At the PBE0@PBE level, a N_O center (next to 4 Be) in Be₃ZnO₄ in Amm2, #38 (1-in-16 replacement) (remark: doubtful) shows a theoretical widest DOS gap near the Fermi level E_F of 3.414 eV.

According to SCAN, Ge5SiN8 in R-3m has a theoretical widest DOS gap near the Fermi level E_F of 2.631 eV and a theoretical energy separation between the highest filled and lowest empty states of 2.631 eV.

According to GGA-PBEsol, Li2Zn2PAs in R3m (under +1.2% of biaxial strain in the (0001) plane ({111} on the underlying cubic axes)) has a theoretical widest DOS gap near the Fermi level E_F of 0.769 eV and a theoretical energy separation between the highest filled and lowest empty states of 0.769 eV.

According to HSE, AlPb₂TaO₆ in Pmm2, #25 has a theoretical widest DOS gap near the Fermi level E_F of 2.578 eV and a theoretical energy separation between the highest filled and lowest empty states of 2.578 eV.

According to HSE, layered Li₂MnO₃ has a theoretical widest DOS gap near the Fermi level E_F of 4.084 eV, a theoretical energy separation between the highest filled and lowest empty states of 4.084 eV and a largest atomic spin magnetic moment of 2.873 μ_B. Experimentally, Li2MnO3 (C2/m) has a band gap of 2.17 eV (powder, diffuse reflectance) and an ordered moment of 2.345 μB (for Mn, 6 K, neutron powder diffraction).

According to GGA-PBE, Al₄GeSiS₁₀ in Pmn2₁, #31 has a theoretical widest DOS gap near the Fermi level E_F of 1.940 eV and a theoretical energy separation between the highest filled and lowest empty states of 1.940 eV.

At the PBE+D3(BJ) level, a neutral Asᵢ center in In₂Ga₂AlAs₅ in Cm, #8 (30-atom host supercell) shows a theoretical widest DOS gap near the Fermi level E_F of 0.284 eV and a theoretical energy separation between the highest filled and lowest empty states of 0.000 eV.

At the r2SCAN0 level, Al₅P₂As₃ in R3m, #160 shows a theoretical widest DOS gap near the Fermi level E_F of 2.901 eV and a theoretical energy separation between the highest filled and lowest empty states of 2.901 eV.

At the r²SCAN level, GaAl₃O₆ in R3, #146 shows a theoretical widest DOS gap near the Fermi level E_F of 5.774 eV and a theoretical energy separation between the highest filled and lowest empty states of 5.774 eV. In experiments on GaAl3O6 (alloy, R-3c), the band gap is 7.88 eV (film, XPS energy-loss onset).

At the GGA-PBEsol level, TiCoSb in R3m, #160 (at a (111) biaxial strain of -2%, indices referred to the ordered structure's axes) shows a theoretical widest DOS gap near the Fermi level E_F of 1.021 eV and a theoretical energy separation between the highest filled and lowest empty states of 1.021 eV.

According to HSE06+D3(BJ), a sheet of SnO has a theoretical widest DOS gap near the Fermi level E_F of 3.989 eV and a theoretical energy separation between the highest filled and lowest empty states of 3.989 eV.

At the HSE level, InAlSb₂ in R3m, #160 shows a theoretical widest DOS gap near the Fermi level E_F of 1.309 eV and a theoretical energy separation between the highest filled and lowest empty states of 1.309 eV.

According to PBE+D3(BJ), a neutral V_Ga center in In₂GaAs₃ in I-4m2, #119 (30-atom host supercell) has a theoretical widest DOS gap near the Fermi level E_F of 0.261 eV and a theoretical energy separation between the highest filled and lowest empty states of 0.000 eV.

According to GGA-PBEsol, Al substituting for Cd in ZnCdGeSiO6 in R3 (1 in 4) has a theoretical widest DOS gap near the Fermi level E_F of 2.448 eV and a theoretical energy separation between the highest filled and lowest empty states of 0.000 eV.

At the GGA-PBE level, clausthalite (PbSe) shows a theoretical widest DOS gap near the Fermi level E_F of 0.430 eV and a theoretical energy separation between the highest filled and lowest empty states of 0.430 eV. Measurements on PbSe (Fm-3m) find a band gap of 0.26 eV (NaCl type, at L).

According to HSEsol, rock-salt CdO has a theoretical widest DOS gap near the Fermi level E_F of 0.667 eV and a theoretical energy separation between the highest filled and lowest empty states of 0.667 eV. When it is measured, the optical gap is 2.1 eV (mostly optical gaps, may exceed electronic gap).